Calculated properties

compound	symmetry	case	method	remark	result	experiment
BaSrAg2S2Se	Cm, no. 8	at 1 GPa	DFT (r2SCAN)	-	lowest Γ-point phonon frequency excluding acoustic modes (imaginary reported as negative) 56.65 1/cm; average ε∞ 6.196; n_avg (long-wavelength limit, mean over directions) 2.489	-
BaAu2	P6/mmm, no. 191	-	optB88-vdW	doubtful	average Fermi velocity 6.442 10⁵ m/s	-
YNiIn2	Cmcm	-	hybrid DFT (HSE06)	-	average volume per atom 21 Å3/atom	volume = 20.52 Å³/atom (diffraction)
Sr6ZrO8	Fm-3m, no. 225	-	rigid-ion Morse (force field)	without LO-TO splitting	ω_max(Γ) 682 1/cm	-